Computed values

SnGeSi$_4$ [Imm2], (001) biaxial strain, ε = +1.5% | GW (G0W0 from PBEsol) | computed band-gap energy 0.54 eV
AgNa$_4$Cl$_5$ [Immm], -4.5% (001) biaxial strain, out-of-plane dimension fixed | CHGNet 0.3.0 (machine-learned potential) | strain-induced change in total energy 17.64 meV/atom | mean in-plane stress σ$_∥$ (positive = tensile) -3.123 GPa
ordered Sn$_{0.5}$Si$_{0.5}$O$_2$ [P2$_1$] | rigid-ion Morse (force field) (remark: doubtful: it relaxed to a cell whose proportions differ from the given one's by over 8%) | lowest zone-centre optic mode frequency (negative when imaginary) 104.4 cm-1
Tb5Fe2Si [I4/mcm] | PBE | V/N 23.4 Å³/atom
CaSnHfTiO$_6$ [F$\bar{4}$3m] | PBEsol | computed lowest direct bandgap 2.532 eV
Al$_4$Te$_2$SeS [P3m1], in the Ga$_4$Te$_2$SeS lattice | HSE06@PBE | computed lowest direct bandgap 1.555 eV
AlTaO$_4$ [C2/m] | WC (remark: doubtful: it includes the strain energy of another functional's geometry) | ΔE relative to Pbcn 3.67 meV/atom
LuNbO$_4$ [P$\bar{4}$m2] | PBE (remark: doubtful: it includes the strain energy of another functional's geometry) | formation enthalpy -3.06 eV/atom
beta-tin-type InSb, (001) biaxial strain, ε = +1% | WC | mean density of states in a window of roughly ±0.2 eV centred on E$_F$ 0.424 states/eV per atom | average Fermi velocity 11.76 10⁵ m/s
CaBe2Ge2-type LaNi$_2$As$_2$, -3.6% (001) biaxial strain, out-of-plane dimension fixed | PBE | mean density of states in a window of roughly ±0.2 eV centred on E$_F$ 0.442 states/eV per atom | mean in-plane stress σ$_∥$ (positive = tensile) -10.92 GPa
HfCoVSi$_2$ [I$\bar{4}$m2] | TPSS (remark: doubtful: it includes the strain energy of another functional's geometry) | formation enthalpy -0.54 eV/atom
CuAu-ordered Ga2AsSb [P-4m2] | LDA | V/N 25.0 Å³/atom
CuIn$_4$ [I4/mmm], uniaxially strained by +2% along [001] | PBE (remark: doubtful) | strain-induced change in total energy 0.412 meV/atom
Li4Mn3NiO8 [R-3m] | LDA (remark: not the ground state) | V/N 7.9 Å³/atom
LiPtF$_6$ [R$\bar{3}$], uniaxially strained by -1% along [0001] | AM05 | computed band-gap energy 0.00 eV
MgSnO$_2$ [P4mm] | rev-vdW-DF2 | cell parameter a 3.868 Å | length of lattice vector c 4.800 Å | density 4.046 g cm⁻³ | average nearest-neighbor distance ⟨d$_{NN}$⟩ 2.056 Å
SnReS$_3$Se [P3m1] | LDA | net magnetic moment μ 0.09 μB/atom
LaCu$_2$InO$_4$ [C2/m], (001) biaxial strain, ε = +2% | SevenNet-0 (machine-learned potential) | V/N 16.5 Å³/atom
rock-salt LuS [Fm-3m], -3% biaxial strain in the (110) plane, other dimensions held | AM05+SOC | mean density of states in a window of roughly ±0.2 eV centred on E$_F$ 0.367 states/eV per atom | average Fermi velocity 10.06 10⁵ m/s
SiC [R3m] | rev-vdW-DF2 | V/N 15.1 Å³/atom; vs experiment: SiC (P3m1): volume = 10.33 Å³/atom (diffraction)
ZrSi$_2$N$_4$ [P2$_1$/m] | optB88-vdW | formation enthalpy -1.23 eV/atom
MgHg2S2Se [P3m1] | GLLB-SC | conduction-band effective mass 0.08 mₑ
rutile HfO$_2$ [P4$_2$/mnm], uniaxially strained by +1% along [110] | GLLB-SC | conduction-band effective mass 0.84 mₑ
hcp Ir [P63/mmc] | PBEsol | cell parameter a 2.722 Å | length of lattice vector c 4.412 Å | density 22.55 g cm⁻³ | average nearest-neighbor distance ⟨d$_{NN}$⟩ 2.708 Å; vs experiment: Ir (fcc, Fm-3m): density = 22.5 g/cm³ (293 K)
Zn2Ga2InAlO8 [Pm], under uniaxial strain of -0.5% in the [100] direction | PET-OMat-S (machine-learned potential) | V/N 11.4 Å³/atom
CrFeAlSb [P21], +2% uniaxial strain along [001], other dimensions held | PBE | net magnetic moment μ 1.00 μB/atom
cubic diamond (C), (001) biaxial strain, ε = +1.2% | PET-MAD-S 1.6 (machine-learned potential) | strain-induced change in total energy 5.208 meV/atom | mean in-plane stress σ$_∥$ (positive = tensile) 12.35 GPa
BiSeCl [Pnma], +2.25% shear strain between [010] and [001] | PBE+D3(BJ) | average nearest-neighbor distance ⟨d$_{NN}$⟩ 2.834 Å | distance from chlorine to the closest atom in its first coordination shell 2.932 Å | longest Cl–neighbour distance in the first coordination sphere 2.959 Å
HfSi2N4 [R3m] | PET-MAD-S 1.6 (machine-learned potential) | V/N 10.0 Å³/atom
TiO$_2$ [P3$_2$21], (0001) biaxial strain, ε = -0.8% | PBE0 | computed band-gap energy 5.83 eV; vs experiment: unstrained TiO2 (phase not stated): band gap = 3.0 eV (298 K)
In$_2$AlN$_3$ [I$\bar{4}$m2] | HSE06@PBE | computed lowest direct bandgap 1.475 eV
IrCu$_5$ [R$\bar{3}$m], under an applied pressure of 6 GPa | optB86b-vdW | mean density of states in a window of roughly ±0.2 eV centred on E$_F$ 0.586 states/eV per atom